Simulation summary

monoclinic Cu2CdSiSSe3 (Cm), -1.6% uniaxial strain along [100]
functional: r²SCAN
calculated minimum vertical band gap: 0.945 eV

monoclinic As2Se3 (P21/c)
functional: HSE12
calculated minimum vertical band gap: 2.599 eV
experiment: As2Se3 (phase not stated): smallest direct gap = 2.2 eV (single crystal, optical absorption and photoconduction)

rhombohedral Sc4In3N7 (R3m)
functional: BEEF-vdW
calculated minimum vertical band gap: 1.492 eV

wolframite-type MgMoO4 (P2/c), at 6 GPa
functional: HSE
calculated minimum vertical band gap: 4.136 eV
experiment: MgMoO4 (C2/m): optical gap = 4.97 eV (the energy at which the edge's Urbach tails converge, from 100 to 500 K, by optical absorption, on a single crystal)

monoclinic SrCaAl2Si2O8F2 (C2), -2.25% biaxial strain in the (010) plane, other dimensions held
functional: GGA-PBEsol
calculated minimum vertical band gap: 5.523 eV

rock-salt InN (Fm-3m), +4.5% shear strain between [110] and [001]
functional: r²SCAN
calculated minimum vertical band gap: 1.025 eV
experiment: unstrained InN (P63mc): band gap = 0.7 eV (300 K, direct)

Sc3AlN4 (I4/mmm), +0.5% biaxial strain in the (001) plane
functional: HSEsol
calculated minimum vertical band gap: 1.310 eV

rhombohedral Ge7S2SeTe4 (R3m)
functional: HSE
calculated minimum vertical band gap: 0.902 eV

α-P4S5
functional: rVV10
calculated minimum vertical band gap: 2.063 eV

3R-AgInO2, -1% uniaxial strain along [11-20]
functional: mBEEF
calculated minimum vertical band gap: 1.540 eV
experiment: unstrained AgInO2 (3-layer polytype, R-3m): smallest direct gap = 3.0 eV (powder, diffuse reflectance)

orthorhombic Al2NP (Pmn2_1), -1.5% biaxial strain in the (001) plane
functional: DFT-LDA
calculated minimum vertical band gap: 0.221 eV

orthorhombic CaSe2 (Cmcm)
functional: HISS
remark: doubtful
calculated minimum vertical band gap: 2.199 eV

orthorhombic MgHg2Te3 (Cmc2_1)
functional: r2SCAN+D4
calculated minimum vertical band gap: 0.760 eV

tetragonal Sr5TeSe4 (I4/mmm), at 1 GPa
functional: GGA-PBEsol
calculated minimum vertical band gap: 1.720 eV

gamma-Ba4Ta2O9 (P6_3/m)
functional: HSE
calculated minimum vertical band gap: 5.615 eV

double perovskite Ba2ScSbO6
functional: HSE
calculated minimum vertical band gap: 5.432 eV
experiment: band gap = 4.2 eV (powder, diffuse reflectance)

monoclinic InGaBAlP4 (Pm), -1.2% uniaxial strain along [001]
functional: r²SCAN
calculated minimum vertical band gap: 0.796 eV

orthorhombic ScAlN2 (Pmn2_1)
functional: r²SCAN
calculated minimum vertical band gap: 3.041 eV

HfTiO4 (I41/amd), on the lattice of HfSiO4
functional: r2SCANh
calculated minimum vertical band gap: 5.480 eV

hexagonal K2Cu2SeTe (P-6m2)
functional: HSEsol
calculated minimum vertical band gap: 0.779 eV

RbCdSbBr3Cl3 (P1), +1.6% uniaxial strain along [100]
functional: HSE
calculated minimum vertical band gap: 3.965 eV

monoclinic ScNbO4 (C2/c), on the lattice of LuNbO4
functional: rev-vdW-DF2
calculated minimum vertical band gap: 3.335 eV
experiment: unstrained ScNbO4 (monoclinic wolframite-type, P2/c): band gap = 4.8 eV (powder, UV-vis diffuse reflectance)

trigonal Ca2CdTe3 (P-3m1)
functional: HSE
calculated minimum vertical band gap: 2.380 eV
hole effective mass (harmonic mean over directions): 0.429 mₑ

tetragonal CuIn2PSe2 (I-4m2), at 8 GPa
functional: r²SCAN
calculated minimum vertical band gap: 0.472 eV

trigonal Cd4Zn2S3Se3 (P3m1)
functional: GGA-PBEsol
calculated minimum vertical band gap: 0.593 eV

tetragonal Mg2Cd2ZnS5 (I-4m2)
functional: HSE
calculated minimum vertical band gap: 3.023 eV

rock-salt ZnO
functional: GW (G0W0@LDA)
calculated minimum vertical band gap: 3.789 eV
experiment: ZnO (P63mc): band gap = 3.4 eV

monoclinic Sc2SSeTe (P2_1/m)
functional: r2SCAN+D3(BJ)
calculated minimum vertical band gap: 1.001 eV

Pb2HfTiO6 (Imm2), at 4 GPa
functional: HISS+SOC
calculated minimum vertical band gap: 3.720 eV

orthorhombic-II HfO2, +2.4% biaxial strain in the (001) plane, other dimensions held
functional: evGW0@r2SCAN
calculated minimum vertical band gap: 4.988 eV
experiment: unstrained HfO2 (monoclinic, P21/c): smallest direct gap = 5.61 eV (powder, 300 K, diffuse reflectance)

cubic LuNbO4 (F-43m)
functional: DD-RSH-CAM
calculated minimum vertical band gap: 9.020 eV

tetragonal AgZnAsO4 (I-4), +0.75% biaxial strain in the (001) plane
functional: HSE
calculated minimum vertical band gap: 3.447 eV